First-principles data

Formula; Symmetry; System; Functional; Volume [Å³ per atom]; expt.
Sn₂Cu₂AuAg₃; No. 6; -1.5% (010) biaxial strain; DFT (PBEsol); 16.8; -
ZrTaW2Si8; C222; -3% uniaxial strain along [100]; PET-OMat-S (machine-learned potential); 14.3; -
Pt₃Co₅Fe₂; No. 156; -; PET-OMat-S (machine-learned potential); 12.8; -
Cd2ZnSeTe2; Imm2; -; DFT (LDA); 29.3; -
AlGaNSb; No. 187; -; SevenNet-0 (machine-learned potential); 22.0; -
ordered Sn₀.₂₅Ge₀.₇₅O₂; No. 71; +1.6% [010] uniaxial strain; PET-OMat-S+D3(BJ) (machine-learned potential); 10.4; -
ZrCu; No. 63; +1.5% (100) biaxial strain; PET-OMat-S (machine-learned potential); 17.7; -
Zr₂BiNaO₆; No. 99; -; DFT (PBE); 14.7; -
AgLiB₂H₈; No. 156; -; DFT (PBEsol); 9.6; -
ordered W₀.₅Mo₀.₅O₃; No. 4; -; DFT (PBEsol); 13.7; -
thortveitite-type zinc pyrovanadate; -; -2.4% [100] uniaxial strain; DFT (PBEsol); 11.9; unstrained Zn2V2O7 (C2/m): volume = 12.71 Å³/atom (diffraction)
ZrSe2; I41/amd; -; DFT (r2SCAN); 27.0; -
CoTh₂N₃; No. 71; -; DFT (PBEsol); 13.7; -
Co₉NbTi₂; No. 65; +3.6% [100] uniaxial strain; PET-MAD-S 1.6 (machine-learned potential); 11.5; -
Al₂V₂Cs₂O₇; No. 8; -; PBE+U; 19.9; -
Pb₂SbTaO₆; No. 38; -; DFT (PBEsol); 15.4; -